## CdSn3S4 (R-3m, No. 166)
PET-OMAD-S (machine-learned potential) results
remark: without LO-TO splitting
highest zone-center phonon frequency: 236 cm⁻¹

## Mo2W5 (R-3m, No. 166)
EAM (force field) results
remark: without LO-TO splitting
highest zone-center phonon frequency: 243 cm⁻¹

## C14H8S6 (P21/c, No. 14), at p = 2 GPa
r²SCAN+D3(BJ) results
remark: without LO-TO splitting
highest zone-center phonon frequency: 3297 cm⁻¹

## SrAgGe3 (I4mm, No. 107)
DFT-HSE06 results
remark: without LO-TO splitting
highest zone-center phonon frequency: 218 cm⁻¹

## Mg3AsCl3 (Pm)
DFT-PBEsol results
remark: without LO-TO splitting
highest zone-center phonon frequency: 360 cm⁻¹

## tetragonal CsO2
DFT-r2SCAN results
remark: without LO-TO splitting
highest zone-center phonon frequency: 1192 cm⁻¹
measured: highest zone-centre phonon = 1137 cm⁻¹ (300 K, Raman)

## Hf3ZrFe4 (P4/mmm)
PET-OMat-S (machine-learned potential) results
remark: without LO-TO splitting
highest zone-center phonon frequency: 251 cm⁻¹

## CoPt5 (P4/mmm, No. 123)
MACE-MPA-0 (machine-learned potential) results
remark: without LO-TO splitting
highest zone-center phonon frequency: 212 cm⁻¹

## Mg3Ag2P2Te (P4/mmm, No. 123)
SevenNet-l3i5 (machine-learned potential) results
remark: without LO-TO splitting
highest zone-center phonon frequency: 265 cm⁻¹

## TaIr (Pm-3m, No. 221)
PET-OMat-S (machine-learned potential) results
remark: without LO-TO splitting
highest zone-center phonon frequency: 77 cm⁻¹

## Nb3Co4Ge2Si2 (Immm, No. 71)
MACE-MPA-0 (machine-learned potential) results
remark: without LO-TO splitting
highest zone-center phonon frequency: 427 cm⁻¹

## HgCd3Se2Te2 (P3m1)
PET-MAD-S 1.6+D3(BJ) (machine-learned potential) results
remark: without LO-TO splitting
highest zone-center phonon frequency: 191 cm⁻¹

## C17H22B10 (P-1), at 1.5 GPa
PET-OMAD-S+D3(BJ) (machine-learned potential) results
remark: without LO-TO splitting
highest zone-center phonon frequency: 3142 cm⁻¹

## V2Pt6B (Fm-3m, No. 225)
SevenNet-l3i5 (machine-learned potential) results
remark: without LO-TO splitting
highest zone-center phonon frequency: 544 cm⁻¹

## AgNCO (R3m, No. 160)
DFT-HSE06 results
remark: without LO-TO splitting
highest zone-center phonon frequency: 2226 cm⁻¹

## AgCu2Cl4 (P-42m, No. 111)
AM05 results
remark: without LO-TO splitting
highest zone-center phonon frequency: 261 cm⁻¹